[BLYP] bytízite (Cu3SbSe3): average volume per atom = 24 Å³/atom [measured: volume 20.70 Å³/atom (diffraction)]
[DFT (PBEsol)] SbF3 (space group Ama2, No. 40): ΔHf = -2.3 eV atom⁻¹ [measured: formation enthalpy -915.5 kJ/mol (orthorhombic, 298 K)]
[DFT (PBEsol)] perovskite ScPrO3: ΔHf = -3.6 eV atom⁻¹
[PET-OMat, Reuss's bound at 300 K, on a structure that the potential relaxed and DFT didn't] iron pyrite (FeS2): bulk modulus B = 147 GPa [measured: bulk modulus 141.2 GPa (X-ray diffraction in diamond-anvil cells)]
[optB86b-vdW] NiSc (space group Pm-3m, No. 221): ΔHf = -0.5 eV atom⁻¹ [measured: formation enthalpy -89.3 kJ/mol (give or take 0.024, by direct synthesis calorimetry)]
[revPBE] CsLiSO4 (space group Pnma): ΔHf = -1.8 eV atom⁻¹
[r2SCAN+D3] Pd3P2S8 (space group P-3m1, No. 164): ΔHf = -0.4 eV atom⁻¹
[DFT (PBE)] braunite (Mn7SiO12): length of lattice vector a = 9.530 angstrom, unit-cell parameter c = 18.710 angstrom [measured: a = 9.371, c = 18.847 Å (braunite, X-ray diffraction)]
[optB88-vdW] clinopyroxene FeCaSi2O6: spin moment of iron = 3.40 μB
[rev-vdW-DF2] dhcp La (space group P63/mmc): spin moment of lanthanum = 0.00 μB
[vdW-DF3-opt2] Sb5O7I (space group P21/c, No. 14): average volume per atom = 19 Å³/atom [measured: volume 19.20 Å³/atom (diffraction)]
[r2SCAN0] Ba2YInTe5 (space group Cmc21): average volume per atom = 37 Å³/atom [measured: volume 35.49 Å³/atom (153 K, diffraction)]
[r2SCAN+D3] DyCuGe (space group P63mc): ΔHf = -0.8 eV atom⁻¹
[PBE0] KIO4 (space group I41/a): electronic contribution to the dielectric constant = 2.45
[hybrid DFT (HSE06)] B2 RhSc: ΔHf = -1.2 eV atom⁻¹ [measured: formation enthalpy -189 kJ/mol]
[DFT (PBE)] In2Li2SiS6 (space group Cc, No. 9): ΔHf = -0.9 eV atom⁻¹